Simulation summary

According to PBEsol, GdPt2 [Fd-3m] (remark: in its own antiferromagnetic order) has a net magnetization of 0.0 Bohr magnetons per atom. In the lab, it shows a saturation moment per atom of 2.26 μB.

According to r²SCAN+D3, B1 ScN has a V/N of 11 Å^3/atom. In the lab, it shows a volume of 10.94 Å³/atom (diffraction).

According to revPBE+D3, BaEr2ZnO5 (barium erbium zinc oxide) [Pnma] (remark: of the electrons alone, at long wavelengths) has a RI of 2.12 and a linear birefringence of 0.0236.

At the r²SCAN+rVV10 level, argutite (GeO2) shows a single-crystal elastic constant C33 of 591 GPa, a single-crystal elastic constant C44 of 161 GPa and a single-crystal elastic constant C66 of 268 GPa. Measurements on GeO2 (P42/mnm) find a C33 of 599.4 GPa (rutile structure, 298 K), a C44 of 161.5 GPa (rutile structure, 298 K) and a C66 of 258.4 GPa (rutile structure, 298 K).

At the optB86b-vdW level, spinel CuRh2S4 shows a V/N of 17 Å^3/atom. Measurements on CuRh2S4 (Fd-3m) find a volume of 16.76 Å³/atom (diffraction).

At the r²SCAN+rVV10 level, CaTe2O5 [P21/c] shows an enthalpy of formation of -1.8 eV atom⁻¹.

At the PBE level, 1T-ZrS2 [P-3m1] shows an a-axis length of 3.685 Å and a lattice parameter c of 6.758 Å. Experimentally, ZrS2 (P-3m1) has a = 3.662, c = 5.813 Å (octahedral coordination).

According to SCAN, ZnSeO3 [Pbca] has an a-axis length of 6.204 Å, a b lattice parameter of 11.966 Å and a lattice parameter c of 7.199 Å. In the lab, ZnSeO3 (Pbca) shows a = 6.225, b = 11.976, c = 7.188 Å (diffraction, on the paper's own axes).

At the HSE06+D3 level, rock-salt CrN [Fm-3m] (remark: in its own antiferromagnetic order) shows a net magnetization of 0.0 Bohr magnetons per atom.

At the r²SCAN+D3 level, intermetallic MnGa4 [Im-3m] shows an enthalpy of formation of -0.1 eV atom⁻¹.

According to HSE06, Cs2SnP2Se6 [P21/c] has a theoretical band-gap energy of 2.8 eV. Measurements on Cs2SnP2Se6 (P21/c) find a band gap of 2.06 eV (monoclinic).

According to r²SCAN-L, L12 ThRh3 has a net magnetization of 0.0 Bohr magnetons per atom.

According to vdW-DF2, A15 Cr3Ga has a V/N of 13 Å^3/atom. Experiment gives it a volume of 12.58 Å³/atom (diffraction).

According to PBE+D3, Tb3Fe5O12 [Ia-3d] (remark: 4f moments left out) has a net magnetization of 0.2 Bohr magnetons per atom. Measurements on Tb3Fe5O12 (Ia-3d) find a saturation moment per atom of 0.91 μB (garnet).

At the rVV10 level, WB4 [P63/mmc] shows a B_0 of 290 GPa. In experiments on WB4 (hexagonal hP10, P63/mmc), the bulk modulus is 262.5 GPa (single crystal, 295 K, single-crystal X-ray diffraction under pressure to 54 GPa).

According to r²SCAN0, cubic KTaO3 has a theoretical band-gap energy of 4.7 eV. In experiments on it, the band gap is 3.5 eV (perovskite).

At the vdW-DF-cx level, hexagonal LuMnO3 [P63cm] shows a B_0 of 172 GPa.

At the B3LYP level, Heusler Ru2MnGa shows an enthalpy of formation of -0.3 eV atom⁻¹.

According to vdW-DF-cx, AlB2-type ZrB2 has an isotropic shear modulus of 236 GPa, an E (polycrystalline average) of 535 GPa, a polycrystalline Poisson's ratio ν of 0.136, a single-crystal elastic constant C11 of 570 GPa, a single-crystal elastic constant C12 of 57.4 GPa and a single-crystal elastic constant C13 of 128 GPa. When it is measured, the shear modulus is 220 GPa (ceramic, >95% dense), the Young's modulus is 490 GPa (ceramic, >95% dense), the Poisson's ratio is 0.144 (298 K), the C11 is 567.8 GPa (single crystal, 300 K), the C12 is 57 GPa (hexagonal) and the C13 is 121 GPa (hexagonal).

At the HSEsol level, B1 ZrN shows an enthalpy of formation of -2.0 eV atom⁻¹. When it is measured, the formation enthalpy is -365.3 kJ/mol (298.15 K).

At the PBE+D3 level, rhombohedral NdAlO3 (remark: of the electrons alone, at long wavelengths) shows a RI of 2.14 and a linear birefringence of 0.0302.

At the SCAN level, rock-salt CsH [Fm-3m] shows a single-crystal elastic constant C33 of 26.0 GPa, a single-crystal elastic constant C44 of 4.5 GPa and a single-crystal elastic constant C66 of 4.5 GPa.

According to revPBE+D3, Reuss's bound, as under hydrostatic pressure, BiMn2O5 (bismuth manganese oxide) [Pbam] (remark: D3 may have made this false) has a B_0 of 135 GPa. Experimentally, it has a bulk modulus of 138 GPa (synchrotron powder XRD in diamond anvil cell).

At the rev-vdW-DF2 level, Ba2YGaTe5 (barium yttrium gallium telluride) [Cmc21] shows an enthalpy of formation of -1.3 eV atom⁻¹.